{"compound": "B2 CoGa", "space_group": "Pm-3m", "system": "+1% isotropic strain within the (111) plane", "method": "GW (G0W0 from PBEsol)", "calculated band gap [eV]": 0.00}
{"compound": "rocksalt AlN", "system": "+2.4% isotropic strain within the (001) plane", "method": "r²SCANh", "calculated band gap [eV]": 5.62, "observed": "AlN (phase not stated): band gap = 6.0 eV (gate dielectric)"}
{"compound": "AlGeO3", "space_group": "P-31m", "system": "P = 10 GPa", "method": "HSE06", "calculated band gap [eV]": 5.76}
{"compound": "LaPtGe2Al", "space_group": "I4mm", "system": "using the LaPtGe2Si cell parameters", "method": "GGA-PBEsol", "calculated band gap [eV]": 0.00}
{"compound": "PbTa2O6", "space_group": "C2/m", "method": "LDA+U", "calculated band gap [eV]": 2.59}
{"compound": "InGa4P3As2", "space_group": "R3m", "system": "+1.5% uniaxial strain along [11-20]", "method": "MN12-SX", "calculated band gap [eV]": 1.28}
{"compound": "AgNiZn2", "space_group": "P4/mmm", "method": "HSE03", "calculated band gap [eV]": 0.00}
{"compound": "YIrInGa4", "space_group": "P4/mmm", "method": "r²SCAN", "calculated band gap [eV]": 0.00}
{"compound": "Sc2RuCu2", "space_group": "I4/mmm", "method": "HSE06", "calculated band gap [eV]": 0.00}
{"compound": "InBN2", "space_group": "P-4m2", "system": "uniaxial ε_[001] = +3%, ε_⊥ = 0", "method": "HSE06", "calculated band gap [eV]": 1.69}
{"compound": "BaNbAuAs2", "space_group": "I-4m2", "system": "using the BaNbNiAs2 cell parameters", "method": "HSE06", "calculated band gap [eV]": 0.00}
{"compound": "rock-salt HfN", "space_group": "Fm-3m", "system": "+2.4% uniaxial strain along [111], other dimensions held", "method": "HSE06", "calculated band gap [eV]": 0.00, "observed": "unstrained HfN (Fm-3m): band gap = 0 eV (a metal, no gap)"}
{"compound": "BaSrMgWO6", "space_group": "F-43m", "system": "P = 7.5 GPa", "method": "HSE06", "calculated band gap [eV]": 4.42}
{"compound": "Ba2AlNbO6", "space_group": "Fm-3m", "method": "AM05", "calculated band gap [eV]": 2.99}
{"compound": "La2Fe2MnRhSi4", "space_group": "C222", "method": "optB88-vdW", "calculated band gap [eV]": 0.00}
{"compound": "Li2GaBS4", "space_group": "I-4", "method": "GGA-PBEsol", "calculated band gap [eV]": 2.87}
{"compound": "CsBrF2", "space_group": "Pnnm", "system": "P = 2 GPa", "method": "r²SCAN+D4", "calculated band gap [eV]": 3.97}
{"compound": "Li2BaTe2", "space_group": "I4/mmm", "method": "DD-r²SCANH", "calculated band gap [eV]": 2.40}
{"compound": "Mn2Fe4Al3In3", "space_group": "I4/mmm", "method": "LDA+SOC", "calculated band gap [eV]": 0.00}
{"compound": "Ca4P2O", "space_group": "I4/mmm", "method": "GGA-PBEsol", "calculated band gap [eV]": 1.14}
{"compound": "SrZnGa2Sn", "space_group": "Imm2", "method": "HISS", "calculated band gap [eV]": 0.00}
{"compound": "Cs2CaS2", "space_group": "Ibam", "method": "DD-PBE0", "calculated band gap [eV]": 4.53}
{"compound": "KIrS2", "space_group": "P-3m1", "system": "using the KIrSe2 cell parameters", "method": "r²SCAN", "calculated band gap [eV]": 1.39}
{"compound": "LiN3", "space_group": "C2/m", "method": "HSE06", "calculated band gap [eV]": 5.03}
{"compound": "Sn3S2Se4", "space_group": "P-3m1", "system": "+1.5% isotropic strain within the (0001) plane", "method": "rVV10", "remark": "doubtful: it relaxed to a cell whose proportions differ from the given one's by over 8%", "calculated band gap [eV]": 0.14}
{"compound": "IrSF", "space_group": "P3m1", "method": "LDA", "calculated band gap [eV]": 1.30}
{"compound": "Al4N3P", "space_group": "P-43m", "method": "HSE06", "calculated band gap [eV]": 0.61}
{"compound": "BaTe", "space_group": "Pm-3m", "method": "PBE0", "calculated band gap [eV]": 2.14}
{"compound": "Sc2TeSe3", "space_group": "P-4m2", "system": "on the lattice of Y2TeSe3", "method": "HSE06", "calculated band gap [eV]": 0.00}
{"compound": "α-WO3", "space_group": "P4/nmm", "system": "-2.4% isotropic strain within the (100) plane", "method": "HSE06", "calculated band gap [eV]": 1.74, "observed": "unstrained WO3 (phase not stated): band gap = 2.7 eV (indirect, approximate)"}
{"compound": "K2O", "space_group": "Pnma", "method": "GGA-PBEsol", "calculated band gap [eV]": 2.29}
{"compound": "GdRbO2", "space_group": "R-3m", "method": "HSE12s", "calculated band gap [eV]": 2.07}